Formula; Symmetry; Case; measured; Method; Remark; Result
BaPtSn3; I4mm; -; -; MACE-MPA-0 (machine-learned potential); without LO-TO splitting; highest optical phonon frequency at Γ 166 cm⁻¹
cubic Nb1 Ta2; Fd-3m; -; -; HSE06 hybrid DFT; -; "Poisson's ratio from the Hill-averaged bulk and shear moduli 0.407; vL (polycrystal) 4.312 km/s; polycrystalline shear wave velocity 1.710 km/s; θD from the mean sound velocity 217.2 K"
rhombohedral copper(I) aluminate (CuAlO2); R-3m; -; volume = 10.04 Å³/atom (diffraction); GAM; -; atomic volume 9.8 Å3/atom
hexagonal Ta1 Ti5; P-62m; -; -; PET-OMAD-S (machine-learned potential); without LO-TO splitting; highest optical phonon frequency at Γ 286 cm⁻¹
orthorhombic Ag1 Ga1 Pt2; Fmmm; -; -; DFT (PBEsol); -; atomic volume 15.1 Å3/atom
monoclinic Bi2 In1 Sb1 Te6; Cm; -; -; r2SCAN+D3(BJ); -; "lattice parameter a 20.89 Å; cell parameter along the b axis 4.333 Å; c-axis length 7.495 Å; volumetric mass density 7.003 g cm⁻³; mean nearest-neighbour (NN) spacing 2.996 Å; cell angle beta (conventional cell) 96.88 °"
rhombohedral Lu6 O12 Te1; R-3; -; -; DFT (PBEsol); -; E_form -3.16 eV/atom
tetragonal Ca1 H6 Mg2; P4/mmm; +2.4% equibiaxial strain in (110); -; DFT (PBEsol); without LO-TO splitting; highest optical phonon frequency at Γ 1595 cm⁻¹
CdHgZn2S4; R3m; -1.5% uniaxial strain along [11-20]; -; Stillinger-Weber (force field); -; atomic volume 22.1 Å3/atom
rhombohedral ordered In0.75Ga0.25Se0.75S0.25; R3m; -; -; r2SCAN+rVV10; -; calculated Eg^dir 0.880 eV
monoclinic Cs1 K1 O3 Sn2; C2; -; -; TM; doubtful: it includes the strain energy of another functional's geometry; E_form -1.53 eV/atom
tetragonal Co1 Zr5; P4/mmm; using the Ti5Co cell parameters; -; r2SCAN meta-GGA; -; softest optical mode frequency at q = 0 (negative if unstable) 84.96 cm⁻¹
tetragonal Ga2 In1 Rh1; I-4m2; -; -; vdW-DF2; -; E_form 0.04 eV/atom
TiAuGa; F-43m; -; -; WC; without LO-TO splitting; highest optical phonon frequency at Γ 230 cm⁻¹
ScHfS; P4/nmm; -; -; HISS; -; calculated energy band gap 0.00 eV
cubic Au1 Na3 O1; Pm-3m; +3% equibiaxial strain in (001); -; r2SCAN meta-GGA; -; atomic volume 19.5 Å3/atom
MgZn2SSeTe; P1; -; -; DFT-LDA; doubtful: it includes the strain energy of another functional's geometry; E_form -0.78 eV/atom
monoclinic Cd1 Cu2 S1 Se1 Si1 Te2; Cm; -; -; TPSS; -; calculated energy band gap 0.46 eV
tetragonal germanium disulphide (GeS2); I-42d; +2.4% equibiaxial strain in (110); -; MACE-MPA-0 (machine-learned potential); without LO-TO splitting; highest optical phonon frequency at Γ 348 cm⁻¹
cubic Cu2 In1 Zr1; Fm-3m; -; volume = 16.15 Å³/atom (diffraction); DFT-LDA; -; atomic volume 15.4 Å3/atom
tetragonal B2 Ga2 N1 Sr1; I4/mmm; at a pressure of 5 GPa; -; HSE06 hybrid DFT; without LO-TO splitting; highest optical phonon frequency at Γ 1348 cm⁻¹
tetragonal Co3 Ni2 Pt1; P4/mmm; -; -; r2SCAN+rVV10; -; atomic volume 11.5 Å3/atom
tetragonal Au1 Cu1 Sn1; I4/mmm; +1% equibiaxial strain in (001); -; PET-OMAD-S (machine-learned potential); -; softest optical mode frequency at q = 0 (negative if unstable) 23.71 cm⁻¹
monoclinic Br2 I4 Li2 Th1; C2/m; -; -; DFT (PBEsol); -; static dielectric constant κ 8.2